Simulation summary

- Co8Ge5Si3 in R3, at 6 GPa: LAK density of states within about 0.4 eV of the Fermi level 0.391 states/eV per atom
- La3ScO6 (lanthanum scandium oxide) in #38: MACE-MPA-0 (machine-learned potential) volume 16.0 Å³ per atom
- Zn2ZrTiO6 (zinc zirconium titanium oxide) in #146: DFT (PBE) computed band gap 2.75 eV
- WAlN in P4/nmm, on the lattice of TaAlN: optB88-vdW density of states within about 0.2 eV of the Fermi level 0.370 states/eV per atom
- MnFeP2 (manganese iron phosphide) in #31: DFT (PBEsol) lattice constant a 2.947 Å, lattice constant b 5.179 Å, lattice constant c 5.774 Å, density 6.509 g/cm³, mean distance to the nearest neighbour 2.220 Å
- Hf2FePt3 in R-3m: MACE-MPA-0 (machine-learned potential) lowest optical phonon at the zone centre (negative if imaginary) -43.40 cm⁻¹
- VMoN2 (vanadium molybdenum nitride) in #166: DFT (PBE) (remark: doubtful) density 7.670 g/cm³, mean distance to the nearest neighbour 2.090 Å, lattice constant a 2.952 Å, lattice constant c 15.05 Å, mean distance from the V site to its 6 nearest neighbours 2.063 Å
- BaCaNb2O6 in Fm-3m: WC density of states within about 0.2 eV of the Fermi level 0.251 states/eV per atom
- WMoAl10 in P312: PET-OMat-S (machine-learned potential) lowest optical phonon at the zone centre (negative if imaginary) 132.5 cm⁻¹
- RuWO5 in Amm2, +1.5% biaxial strain in the (100) plane: WC (remark: doubtful: it includes the strain energy of another functional's geometry) energy relative to the unstrained cell 4.593 meV/atom
- Ru4Pt in P-3m1, -2% biaxial strain in the (0001) plane: LAK density of states within about 0.2 eV of the Fermi level 0.834 states/eV per atom
- NaMn2F6 (sodium manganese fluoride) in #150: PBE+U largest spin moment on one atom 4.640 μB
- TiO2-II, uniaxial [010] strain of -1%: DFT (PBE) volume 10.5 Å³ per atom [experiment: unstrained TiO2 (P42/mnm): volume = 10.39 Å³/atom (diffraction)]
- CdI2-type ZrTe2: HSE03 computed band gap 0.00 eV
- Mg2ZnCl6 (magnesium zinc chloride) in #12, under biaxial strain of -1% in the (100) plane: SevenNet-0+D3(BJ) (machine-learned potential) volume 21.8 Å³ per atom
- GeSb2Se4 in I-4m2, at 1 GPa: DFT (PBEsol) volume 25.0 Å³ per atom
- Pt3Al4 in C2/m: DFT (PBEsol) density of states within about 0.2 eV of the Fermi level 0.382 states/eV per atom
- SnZn3Hf4O12 (tin zinc hafnium oxide) in #204, uniaxial [110] strain of +2.4%: PET-OMat-S (machine-learned potential) volume 12.3 Å³ per atom
- Cd5S2Se2Te in #119, under biaxial strain of +0.75% in the (100) plane: DFT (PBEsol) volume 28.1 Å³ per atom
- 4H-RuBaO3: DFT (r2SCAN) (remark: doubtful) density of states within about 0.4 eV of the Fermi level 0.579 states/eV per atom
- NaSb (sodium antimonide) in #123: DFT (PBEsol) density 4.762 g/cm³, mean distance to the nearest neighbour 3.240 Å, lattice constant a 3.240 Å, lattice constant c 4.810 Å, mean distance from the Sb site to its 12 nearest neighbours 3.294 Å [experiment: NaSb (monoclinic, P21/c): density = 4.03 g/cm³ (calculated density)]
- CoF in Fm-3m, at 10 GPa: PET-OMat-S (machine-learned potential) volume 10.7 Å³ per atom
- Sc4SiO8 in C2/m, at 1.5 GPa: rev-vdW-DF2 hole mass (harmonic mean over directions) 1.927 m_e
- NiAuSn6Bi2 in C2: AM05 (remark: doubtful: it includes the strain energy of another functional's geometry) formation energy -0.10 eV per atom